Calculated properties

HfWSi in P-62m, #189 by PET-OMat-S (machine-learned potential) (remark: without LO-TO splitting) => ω_max(Γ) 427 cm⁻¹
Ir2BC3 in Fmm2 by PBEsol (remark: without LO-TO splitting) => ω_max(Γ) 1293 cm⁻¹
Cd2AlIn3S8 in R-3m, #166 by MACE-MPA-0+D3(BJ) (machine-learned potential) (remark: without LO-TO splitting) => ω_max(Γ) 360 cm⁻¹
ReFeGe in P6_3/mmc, #194 by MACE-MPA-0 (machine-learned potential) (remark: without LO-TO splitting) => ω_max(Γ) 238 cm⁻¹
Sc2PSbO8 in Cmmm, #65 by SevenNet-0 (machine-learned potential) (remark: without LO-TO splitting) => ω_max(Γ) 791 cm⁻¹
Sc4PtNi2Sn in R-3m, #166 by HSEsol (remark: without LO-TO splitting) => ω_max(Γ) 262 cm⁻¹
K2LiSb in Cmcm by optPBE-vdW (remark: without LO-TO splitting) => ω_max(Γ) 445 cm⁻¹
Ru2CuAl4 in R-3m, #166 by SevenNet-0 (machine-learned potential) (remark: without LO-TO splitting) => ω_max(Γ) 317 cm⁻¹
CsBiH in C2/m, #12 by PBEsol (remark: without LO-TO splitting) => ω_max(Γ) 1559 cm⁻¹
Na4GaCl5 in C2/m, #12 by PET-OMat-S (machine-learned potential) (remark: without LO-TO splitting) => ω_max(Γ) 190 cm⁻¹
Ga5P2As2Sb in R3m, #160 by PET-OMAD-S (machine-learned potential) (remark: without LO-TO splitting) => ω_max(Γ) 352 cm⁻¹
In2MnZr2S6 in C2/m by MACE-MPA-0 (machine-learned potential) (remark: without LO-TO splitting) => ω_max(Γ) 298 cm⁻¹
Fe4CoMn4 in I4/mmm, #139 by SevenNet-l3i5 (machine-learned potential) (remark: without LO-TO splitting) => ω_max(Γ) 323 cm⁻¹
Ti3TaCo4Cu4 in Pmm2, #25 by MACE-MPA-0 (machine-learned potential) (remark: without LO-TO splitting) => ω_max(Γ) 283 cm⁻¹
CrNb4 in C2/m, #12 by MACE-MPA-0 (machine-learned potential) (remark: without LO-TO splitting) => ω_max(Γ) 205 cm⁻¹
Ti7FeN2 in Fm-3m, #225 by PBEsol (remark: not the ground state; without LO-TO splitting) => ω_max(Γ) 654 cm⁻¹
Ba3SnO4 in Amm2, #38 by PBEsol (remark: without LO-TO splitting) => ω_max(Γ) 473 cm⁻¹
SmLiO2 in R-3m, #166 by MACE-MPA-0 (machine-learned potential) (remark: without LO-TO splitting) => ω_max(Γ) 792 cm⁻¹
CdI2-type HfS2 by optB88-vdW (remark: without LO-TO splitting) => ω_max(Γ) 329 cm⁻¹; vs experiment: highest zone-centre phonon 340.2 cm⁻¹ (1T, 300 K, Raman scattering)
YCu3B2 in P6/mmm by vdW-DF2 (remark: without LO-TO splitting) => ω_max(Γ) 376 cm⁻¹
Hf6CO2 in P-31m by PET-MAD-S 1.6 (machine-learned potential) (remark: without LO-TO splitting) => ω_max(Γ) 588 cm⁻¹
Mo3Cr2 in P4/mmm by PET-OMat-S (machine-learned potential) (remark: without LO-TO splitting) => ω_max(Γ) 295 cm⁻¹
Ba3Sr3Zn2CdGa3 in Imm2, #44 by PET-OMAD-S (machine-learned potential) (remark: without LO-TO splitting) => ω_max(Γ) 114 cm⁻¹
C8H6F3NO in P-1, #2 by r2SCAN+D3(BJ) (remark: without LO-TO splitting) => ω_max(Γ) 3477 cm⁻¹
Al4B3P3As4 in R3m, #160 by MACE-MPA-0 (machine-learned potential) (remark: without LO-TO splitting) => ω_max(Γ) 488 cm⁻¹
NaZnPbSb in F-43m, #216 by vdW-DF3-opt2 (remark: without LO-TO splitting) => ω_max(Γ) 138 cm⁻¹
HgBiP in R3m by PBEsol (remark: without LO-TO splitting) => ω_max(Γ) 231 cm⁻¹
TiCr2Ag9 in P4/mmm, #123 by MACE-MPA-0 (machine-learned potential) (remark: without LO-TO splitting) => ω_max(Γ) 165 cm⁻¹
Co5Mo3 in P4/mmm by EAM (force field) (remark: not the ground state; doubtful: it relaxed to a cell whose proportions differ from the given one's by over 8%; without LO-TO splitting) => ω_max(Γ) 254 cm⁻¹
Nb2Ta5 in R-3m, #166 by PET-OMat-S (machine-learned potential) (remark: without LO-TO splitting) => ω_max(Γ) 176 cm⁻¹
PdAu5Ag4 in Cmmm by PET-OMat-S (machine-learned potential) (remark: without LO-TO splitting) => ω_max(Γ) 160 cm⁻¹
Ag4AlGa3Te8 in C2, #5 by SevenNet-l3i5 (machine-learned potential) (remark: without LO-TO splitting) => ω_max(Γ) 284 cm⁻¹